Simulation summary

Task: estimate the vdW-DF2 result for monoclinic Pt$_4$Pd$_4$ZnAg (C2/m, #12).
Answer: DOS within ~0.4 eV of E$_F$ 1.196 states/eV per atom

Task: estimate the PET-OMAD-S (machine-learned potential) result for Na2Li2BaP2 (R-3m) (remark: without LO-TO splitting).
Answer: highest optical phonon frequency at Γ 347 1/cm

Task: estimate the B3LYP result for monoclinic Ag$_2$InGaGeO$_6$ (C2, #5).
Answer: compression modulus 105 GPa

Q: What does SevenNet-0 (machine-learned potential) give for RbK2ReO4 (I-4) (biaxial ε∥ = -1.6%, (001) plane)?
A: The lowest ω$_{opt}$(Γ) (< 0 if imaginary) is 53.40 1/cm.

Q: What does evGW0@r2SCAN give for tetragonal RbAgCaH$_4$ (I4mm, #107) (in the RbKCaH$_4$ lattice)?
A: The calculated minimum direct energy gap is 4.156 eV.

Q: What does DFT (r2SCAN) give for trigonal Cd$_5$HgSe$_3$Te$_3$ (P3m1, #156)?
A: The calculated minimum direct energy gap is 0.307 eV.

Task: estimate the SevenNet-0 (machine-learned potential) result for orthorhombic V (Fddd, #70) (remark: doubtful: it relaxed to a cell whose proportions differ from the given one's by over 8%).
Answer: volume per atom 13 Å3/atom
When V (Im-3m) is measured, the volume is 13.83 Å³/atom (298 K, diffraction).

Q: What does TM give for CoNi7 (Fm-3m)?
A: The ΔH$_f$ is 0.0 eV atom⁻¹.